First-principles data

With r²SCAN+rVV10, we obtain for monoclinic rubidium neodymium uranium sulfide (Rb2Nd2US6) (space group C2/m) an electron effective mass m_n* (density of states) of 4.6 m_e, a conduction-band effective DOS at 300 K of 2.5e+20 per cm³, a ΔE to next CB (same spin) of 0.23 eV, a valence-band hole effective mass of 20 m_e, a density of states effective mass of holes of 9.8 m_e and an effective density of states in the valence band at 300 K of 7.7e+20 per cm³.
Calculations on triclinic KCo(CO3)(PO4) (space group P-1) with HSE yield a magnitude of the largest Co magnetic moment within atomic spheres of 1.13 Bohr magnetons.
Calculations on MgPo(BO3)2 (space group R-3) with r²SCAN shifted to the HSE06 gap + SOC yield a photon energy hν at the 1 per micron onset of direct absorption of 3.99 eV, a theoretical absorption onset energy minus bandgap of 0.13 eV, a photon energy hν at the 10 per micron onset of direct absorption of 3.99 eV, an absorption coefficient at 589 nm from direct transitions of 0.00 per μm and an ideal solar conversion efficiency of a 0.5 micron thick PV cell without phonon-assisted absorption of 0.0 %.
With r²SCAN+rVV10 shifted to the HSE06 gap, we obtain for triclinic C12H8Cl2O9Pb2S2 (space group P-1) a long-wavelength refractive index of 1.87, an ion-clamped dielectric constant of 3.48, a refractive index at a wavelength of 589 nm of 1.92, a long-wavelength birefringence of 0.337, a birefringence at a wavelength of 589 nm of 0.386 and an Abbe number of 21.
With r²SCAN+rVV10, we obtain for orthorhombic calcium zirconium selenide (CaZrSe3) (space group Pnma) a Ca-site V_zz of 0.28 ×10²¹ V/m², an EFG asymmetry parameter η at the Ca site of 0.37, a magnitude of C_Q(Ca) of 0.281 MHz, a highest-frequency Ca NQR line of 0.059 MHz, a Zr-site V_zz of 3.53 ×10²¹ V/m² and an EFG asymmetry parameter η at the Zr site of 0.92.
With r²SCAN+rVV10, we obtain for monoclinic Ba6AsP2 (space group C2/m) a number of 3p electrons per phosphorus atom in filled states of 5.0 and a band center ε_3p − E_F of occupied P states of -1.74 eV.
Calculations on Ca3RhAg (space group Fmmm) with r²SCAN yield a Ca 3d PDOS at E_F (states/eV/Ca atom) of 0.39, a Rh 4d PDOS at E_F (states/eV/Rh atom) of 0.21 and an Ag 4d PDOS at E_F (states/eV/Ag atom) of 0.024.
Calculations on KAg3Br6 (space group Cmmm) with r²SCAN+rVV10 yield an atomic volume of 29.2 Å3/atom.
Calculations on triclinic GaC4N2H4I3 (space group P-1) with r²SCAN+rVV10 yield an atomic volume of 19.1 Å3/atom. As measured, it has a volume of 19.56 Å³/atom (123 K, diffraction).
With r²SCAN+rVV10, we obtain for Na3SrEu2BiSb2 (space group Amm2) a number of 5d electrons per europium atom in filled states of 1.4, a number of 4f electrons per europium atom in filled states of 7.0, a Eu 4f-band center vs. VBM (occupied states) of -0.20 eV, a number of 6s electrons per bismuth atom in filled states of 1.7, a Bi 6s-band center vs. VBM (occupied states) of -10.71 eV and a number of 6p electrons per bismuth atom in filled states of 4.5.
Calculations on cubic HfTiFeIr intermetallic (space group F-43m) with r²SCAN + SOC yield an orbital moment μ_L of Hf for spins parallel to the a axis of -0.020 Bohr magnetons, an orbital moment μ_L of Ti for spins parallel to the a axis of -0.041 Bohr magnetons, an orbital moment μ_L of Fe for spins parallel to the a axis of 0.014 Bohr magnetons and an orbital moment μ_L of Ir for spins parallel to the a axis of 0.032 Bohr magnetons.
Calculations on Mg8Pd2Sn3 (space group Cmmm) with r²SCAN yield a Drude plasma energy ħΩ_p of 4.01 eV, an rms band velocity at the Fermi level of 6.84 ×10⁵ m/s, a bulk resistivity × electron mean free path of 22.4 ×10⁻¹⁶ Ω m², a lowest free-carrier plasma energy of 2.67 eV, an ω_p,max of 4.64 eV and a ρ_0λ along the best axis of 16.2 ×10⁻¹⁶ Ω m².
Calculations on orthorhombic scandium copper germanide (Sc3Cu4Ge4) (space group Immm) with r²SCAN yield a number of 4p electrons per germanium atom in filled states of 3.4 and a band center ε_4p − E_F of occupied Ge states of -3.32 eV.
Calculations on hexagonal yttrium nickel silicide (Y2NiSi3) (space group P6/mmm) with r²SCAN yield a bulk modulus B of 111 GPa.
With r²SCAN, we obtain for Ti4ZnSi7 (space group I-4m2) a worst-axis ρ_0λ of 60.5 ×10⁻¹⁶ Ω m².
With r²SCAN, we obtain for rhombohedral sodium dysprosium plutonium sulfide (Na4Dy3PuS8) (space group R-3m) a m_n* parallel to the (001) plane of 5.5 m_e.